Calculated properties

PET-MAD-S 1.6 (machine-learned potential) run on Al2NiTi (#26) finished: average volume per atom = 14.2 Å³/atom
GGA-PBE run on CuMgO4Zn2 (#111) finished: average volume per atom = 12.2 Å³/atom
GGA-PBEsol run on B6Ba2NiO12 (#148) finished: average volume per atom = 11.2 Å³/atom
BLYP run on Pd2Si (#225) finished: average volume per atom = 16.8 Å³/atom; vs observed: Pd2Si (P-62m): volume = 13.94 Å³/atom (diffraction)
GGA-PBEsol run on Na2LiBi3S6 (P2/m) finished: average volume per atom = 22.3 Å³/atom
GGA-PBEsol run on La2O6ScV (#123) finished: average volume per atom = 12.3 Å³/atom
DFT-LDA run on K2PbWF12 (Cmmm) finished: average volume per atom = 16.0 Å³/atom
GFN1-xTB (tight binding) run on AsGa6P4Sb (#6) finished: average volume per atom = 23.7 Å³/atom
GGA-PBE run on O4VW (#65) finished: average volume per atom = 10.9 Å³/atom
PET-OMat-S (machine-learned potential) run on Cl5Tl3Zn (#140) finished: average volume per atom = 30.2 Å³/atom
optB88-vdW run on hexagonal BaO3Ti finished: average volume per atom = 13.6 Å³/atom; vs observed: volume = 13.21 Å³/atom (296 K, diffraction)
r²SCAN run on Ag2Al3 (#164) finished: average volume per atom = 17.6 Å³/atom
GGA-PBEsol run on In5GaN6 (P3m1), -3% uniaxial strain along [11-20] finished: average volume per atom = 14.6 Å³/atom
r²SCAN run on AlZn (#123) finished: average volume per atom = 15.8 Å³/atom
SevenNet-l3i5+D3(BJ) (machine-learned potential) run on Ge3As4 (I-43d), -0.8% biaxial strain in the (001) plane finished: average volume per atom = 21.8 Å³/atom
SevenNet-l3i5+D3(BJ) (machine-learned potential) run on SrPbTi2O6 (Amm2), -1% biaxial strain in the (001) plane finished: average volume per atom = 12.3 Å³/atom